Simulation summary

| Crystal | Space group | Case | observed | Theory | Remark | Result |
|---|---|---|---|---|---|---|
| beta′-RuTa | - | initial space group Cmmm | - | PBEsol | - | calculated band-gap energy 0.00 eV |
| trigonal CrPrTeO₆ | No. 163 | - | - | PBE+U | - | volume 13.6 Å^3/atom |
| tetragonal BiCdBaF | No. 129 | -1% axial strain in the [001] direction | - | r²SCAN | - | min. optical phonon freq. at Γ (imag. as negative) 33.86 1/cm |
| orthorhombic NiY₃B₅C₂ | No. 63 | - | - | PBE | - | net magnetization 0.00 μ_B/atom |
| orthorhombic Al₂GaN₃ | No. 71 | -0.8% axial strain in the [100] direction | - | r²SCAN | - | electron band mass 0.39 mₑ |
| rhombohedral Ti₃La₄O₁₂ | No. 148 | -0.75% isotropic strain within the (0001) plane | unstrained Ti3La4O12 (R-3): volume = 12.33 Å³/atom (diffraction) | PBEsol | - | volume 12.0 Å^3/atom |
| MoSe₂ | - | atomically thin sheet, +2.4% in-plane uniaxial strain perpendicular to the shortest lattice vector | - | PBE | - | IP 5.37 eV |
| monoclinic Ti₂WHfO₈ | No. 6 | - | - | LAK | doubtful: it includes the strain energy of another functional's geometry | E_f -3.13 eV/atom |